Task: estimate the DFT (PBEsol) result for LiAg3C2O6 in P1 (remark: doubtful: the cell and its end members may not have kept one structure).
Answer: formation energy referenced to the P21/m phases of Ag2CO3 and Li2CO3 18.70 meV/atom

Task: estimate the DFT (PBEsol) result for K2NiAs2 in Cmcm.
Answer: unit cell dimension a 6.532 Å, unit-cell parameter b 13.83 Å, c-axis lattice parameter 5.700 Å, calculated density 3.699 g/cm3, average nearest-neighbor distance 2.710 Å and mean separation ⟨d⟩ between nickel and its 4 closest neighbors 2.337 Å
As measured, it has a = 6.606, b = 13.867, c = 5.745 Å (diffraction, on the paper's own axes).